SrAuBi (P63/mmc): theory against experiment

Lattice constant a. Calculations give 4.897 Å with PBE and 4.853 Å with r2SCAN. Measurements give 4.792 Å (295 K, X-ray diffraction) and 4.795 Å (diffraction).

Lattice constant c. Calculations give 8.896 Å with PBE and 8.836 Å with r2SCAN. In the lab it is 8.674 Å (295 K, X-ray diffraction) and 8.677 Å (diffraction).

Volume. Calculations give 29.31 Å³/atom with SCAN, 30.79 Å³/atom with PBE, 30.1 Å³/atom with HSE06, 29.29 Å³/atom with r²SCAN+rVV10, 28.57 Å³/atom with MACE-MPA-0+D3(BJ) (machine-learned potential), 28.98 Å³/atom with PBEsol, 30.56 Å³/atom with PET-OMat-S (machine-learned potential), 30.01 Å³/atom with r2SCAN, 31.03 Å³/atom with SevenNet-0 (machine-learned potential), 27.9 Å³/atom with LDA, 30.12 Å³/atom with TPSS, 30.34 Å³/atom with optB88-vdW, 31.09 Å³/atom with SevenNet-l3i5 (machine-learned potential) and 28.88 Å³/atom with PET-OMAD-S (machine-learned potential). In the lab it is 28.80 Å³/atom (diffraction).